- BaCu9Al2 (space group I41/amd): DFT (r2SCAN) crystal density 7.14 g/cm3, formation energy with respect to competing phases 75 meV atom⁻¹, cohesive energy 3.76 eV/atom, D(EF) 0.43 per eV per atom
- RaBaAlNbO6 (space group F-43m): DFT (r2SCAN) average volume per atom 13.0 Å3/atom
- Hf2Ta4Rh7Sb7 (space group P1), (01-1) surface: DFT (r2SCAN) (remark: may be polar) surface energy σ 1.77 J m⁻²
- NaTa₁₂Nb₄W₅Se₂ (space group P4/mmm): DFT (r2SCAN) magnetic moment 0.00 μB/atom
- RhPdAuIn₂ (space group P2/m): r2SCAN+rVV10 bulk modulus K 156 GPa
- Li₄Mg₄Ge₃Se₁₂ (space group Pc): DFT (r2SCAN) calculated bandgap energy 2.21 eV
- 4H-GaAs (space group P6₃mc): DFT (r2SCAN) average volume per atom 22.7 Å3/atom [experiment: GaAs (F-43m): volume 22.59 Å³/atom (diffraction)]
- TlGaO₂ (space group P4₁2₁2): r2SCANh calculated smallest direct band-gap energy Eg,dir 3.70 eV, calculated band gap with SOC 3.36 eV, crystal density 7.75 g/cm3, formation energy with respect to competing phases 27 meV atom⁻¹
- Ga3AlN4 (space group Pmn21): DFT (r2SCAN) electronic part of the relative permittivity at the r²SCAN level 5.06
- NbO₂ (space group I4₁/a): DFT (r2SCAN) crystal density 5.90 g/cm3, formation energy with respect to competing phases -23 meV atom⁻¹, cohesive energy 6.83 eV/atom [experiment: NbO2 (tetragonal, I41/a): density 5.9 g/cm³ (theoretical density), cohesive energy 6.9272 eV per atom (0 K)]
- Mn₂NbGa(331) surface (space group Fm3̄m): DFT (r2SCAN) workfunction 3.86 eV
- NaLi₂In₃Rh₄F₂₄ (space group R3̄): DFT (r2SCAN) crystal density 4.87 g/cm3, formation energy with respect to competing phases 39 meV atom⁻¹, cohesive energy 3.96 eV/atom
- BaCo₂Si₂ (space group I4/mmm): DFT (r2SCAN) modulus of elasticity in shear 53 GPa, Young's modulus 130 GPa
- La2HfN3 (space group P-3m1), (10-12) surface: DFT (r2SCAN) ΔE_ads of undissociated NH₃ at the r²SCAN level -0.74 eV
- Sc₇TiV₇O₂₈(CO₄) (space group Fmm2): DFT (r2SCAN) crystal density 3.81 g/cm3, formation energy with respect to competing phases 38 meV atom⁻¹, cohesive energy 6.42 eV/atom
- Cu₄Ga₃AlTe₈ (space group C2): hybrid DFT (HSE06) calculated band gap with SOC 1.22 eV [experiment: CuAl0.25Ga0.75Te2 (alloy, I-42d): band gap 1.34 eV (nanostructure)]
- Ge5Si3 (space group P-43m): evGW0 calculated bandgap energy 1.19 eV
- Gd2MgGeO6 (space group P21/c): hybrid DFT (HSE06) calculated smallest direct band-gap energy Eg,dir 6.62 eV
- LuBiO₂ (space group R3̄m), neutral vacant O site, in the oxygen-rich limit: DFT (PBEsol) E_form 4.24 eV
- ZnTe₂O₆ (space group Pbcn): hybrid DFT (HSE06) calculated smallest direct band-gap energy Eg,dir 4.18 eV, calculated band gap with SOC 4.04 eV, crystal density 5.50 g/cm3, formation energy with respect to competing phases 23 meV atom⁻¹
- Sr2ZnTeO6 (space group P21/c): hybrid DFT (HSE06) calculated smallest direct band-gap energy Eg,dir 3.50 eV, calculated band gap with SOC 3.50 eV [experiment: Sr2ZnTeO6 (C2/m): band gap 4.14 eV (powder, 298 K, diffuse reflectance)]
- BiAsO₃ (space group P2₁2₁2): DFT (r2SCAN) crystal density 6.52 g/cm3, formation energy with respect to competing phases 89 meV atom⁻¹, cohesive energy 3.99 eV/atom
- Y₈O₁₀(O₂)F₂ (space group C2/m): a learned potential, Reuss's bound at 300 K, on a structure that the potential relaxed and DFT didn't KR (300 K, MLIP) 143.3 GPa
- Hf₅Ge₂Si₃O₂₀ (space group I4₁/amd), Ni interstitial: r2SCAN, against HSE06's band edges donor depth below Ec 2.93 eV, depth of the defect's deepest level from the nearer band edge 3.43 eV, acceptor level above the VBM 5.14 eV